Calculated properties

PBEsol gives CoIrNiSi6 (P3m1, No. 156) a N(E) within ~0.2 eV of EF of 0.241 states/eV per atom. PBEsol predicts that Ge2SeSnTe2 (Cm, No. 8) has an average volume per atom of 26.4 Å³/atom. LDA predicts that F2Xe (I4/mmm, No. 139) (pressurized to 2 GPa) has a computed minimum direct band gap of 2.576 eV. rev-vdW-DF2 predicts that Mo2S2SeTe5W2 (Cm, No. 8) has an average volume per atom of 23.5 Å³/atom. LDA+U gives CuO3Si (R3c, No. 161) a maximum atom-resolved spin moment of 0.569 μ_B. PBEsol gives Mn2NiSn (P4/mmm, No. 123) a total magnetic moment per atom of 1.43 μ_B/atom. As measured, Mn2NiSn (alloy, Fm-3m) has a saturation moment per atom of 0.7 μB (3 K, SQUID M(H) extrapolated from 7 T to zero field). MACE-MPA-0 (machine-learned potential) gives Au8Pd (I4/mmm, No. 139) a ΔEf of -0.04 eV per atom. PET-OMat-S (machine-learned potential) gives antiperovskite OSnSr3 (Pm-3m, No. 221) a bulk elastic modulus of 43 GPa. SevenNet-l3i5 (machine-learned potential) predicts that Pb5Se2Sn2Te5 (R3m, No. 160) has a G_Hill of 21.08 GPa, an E_Hill of 53.80 GPa, a C11 of 67.11 GPa, a C12 of 21.98 GPa, a C13 of 31.49 GPa and a C33 of 55.86 GPa. PBEsol predicts that TaNb2VN4 (Pmm2) (+1% biaxial strain in the (001) plane) has a lowest zone-center optical phonon frequency (negative if imaginary) of 180.0 1/cm. PET-MAD-S 1.6 (machine-learned potential) gives At2Cl2Cs2Ge (I4/mmm, No. 139) (remark: without LO-TO splitting) a top zone-centre optical mode of 135 1/cm. r2SCAN predicts that CoNi12Ag3 (P4/mmm) has a density of 9.598 g/cm^3, an average distance from each atom to its closest neighbor of 2.513 angstrom, a lattice constant a of 3.624 angstrom, a c of 14.32 angstrom and an average of the 12 shortest interatomic distances from the Ag site of 2.579 angstrom. r2SCAN gives Ca6Ga2O (Fm-3m, No. 225) a density of 2.844 g/cm^3, an average distance from each atom to its closest neighbor of 2.614 angstrom, a lattice constant a of 9.742 angstrom and an average of the 12 shortest interatomic distances from the Ga site of 3.445 angstrom. r2SCAN gives Ba2CdZn7 (P-4m2, No. 115) (uniaxially strained by -2% along [110]) an average volume per atom of 22.7 Å³/atom. PET-MAD-S 1.6 (machine-learned potential) gives PPbPd5 (P4/mmm, No. 123) a ΔEf of -0.46 eV per atom. EAM (force field) gives Pt4Au2Ag3 (C2/m) a G_Hill of 47.27 GPa, an E_Hill of 131.4 GPa, a Poisson's ratio (Hill) of 0.390, a polycrystalline longitudinal sound velocity of 3.846 km s⁻¹, a polycrystalline transverse sound velocity of 1.633 km s⁻¹ and a Debye temperature from elastic wave velocities of 220.0 K. BEEF-vdW predicts that F2Pt (Pa-3, No. 205) has an average volume per atom of 13.9 Å³/atom. GAM gives MnSnSr (P4/nmm, No. 129) (pressurized to 2 GPa) an average volume per atom of 28.1 Å³/atom. Experiment gives MnSnSr (P4/nmm) at ambient pressure a volume of 28.01 Å³/atom (diffraction). HSEsol gives C18H8B2N4O4 (P-1, No. 2) (pressurized to 3 GPa) an effective mass of electrons of 1.91 m_0. HSE06+D3(BJ) predicts that Al2NP (Pmma, No. 51) (remark: doubtful: it includes the strain energy of another functional's geometry) has a ΔEf of -0.70 eV per atom. HSE06 gives Al3Co2Ti3 (P-62m, No. 189) a C33 of 288.1 GPa, a C44 of 100.6 GPa, a Poisson's ratio (Hill) of 0.245, a polycrystalline longitudinal sound velocity of 7.508 km s⁻¹, a polycrystalline transverse sound velocity of 4.364 km s⁻¹ and a Debye temperature from elastic wave velocities of 593.4 K. LDA gives CoIr3 (Imm2, No. 44) (spin spiral, turn angle 120°) a N(E) within ~0.4 eV of EF of 1.349 states/eV per atom, a maximum atom-resolved spin moment of 1.166 μ_B and a total energy relative to the calculation initialised with parallel magnetic moments of 36.87 meV per Co atom. HSE12s gives Co3Ni3Pt2 (Pmmm, No. 47) a total magnetic moment per atom of 1.25 μ_B/atom. LAK gives AlGaSb2 (Cm, No. 8) an effective mass of electrons of 0.13 m_0. r2SCAN predicts that HfMoSi4W2 (Pmmm, No. 47) has an average volume per atom of 15.0 Å³/atom. PBEsol gives Bi2CaHg2Na2 (R-3m, No. 166) (ε_biax = +1% in the (0001) plane) an average volume per atom of 29.7 Å³/atom. optB88-vdW gives GeHfNi (P4/nmm, No. 129) an average volume per atom of 15.8 Å³/atom. PBEsol gives LiRhSe2 (R-3m, No. 166) a hole effective mass (harmonic mean over directions) of 1.796 m_0. r2SCAN+rVV10 gives Hf3SSe2Te3 (P3m1, No. 156) a ΔEf of -1.30 eV per atom. PET-OMat-S (machine-learned potential) gives L21 Rh2SnZr a ΔEf of -0.73 eV per atom. r2SCAN+rVV10 gives Lu4Sc2CoO12 (P1) a N(E) within ~0.4 eV of EF of 0.400 states/eV per atom, a spin polarisation near the Fermi level of -47.93 % and a maximum atom-resolved spin moment of 1.615 μ_B. r2SCAN predicts that Ba2O3Zn (Immm, No. 71) (uniaxially strained by +1% along [100]) has an average volume per atom of 17.7 Å³/atom. When unstrained Ba2O3Zn (C2/c) is measured, the volume is 17.36 Å³/atom (diffraction).